DFT results

Compound  Symmetry  Method  Mean atomic volume [Å^3/atom]  measured
Pt6Ag5  C2/m, No. 12  PBEsol  15.6  -
SrInGeH  P3m1, No. 156  PBEsol  21.1  -
MoWTl2O8  Immm, No. 71  AM05  13.9  -
UAs  Fm-3m, No. 225  MS-PBEl  23.4  volume 23.96 Å³/atom (diffraction)
langasite-type Sr3Al3Si2NbO14  -  PBEsol  12.7  -
MgCo2AsP  Fmm2, No. 42  PBEsol  13.5  -
chalcopyrite CuGaTe2  I-42d, No. 122  PBEsol  26.8  -
In5AlAs2P4  P1, No. 1  r²SCAN  25.6  -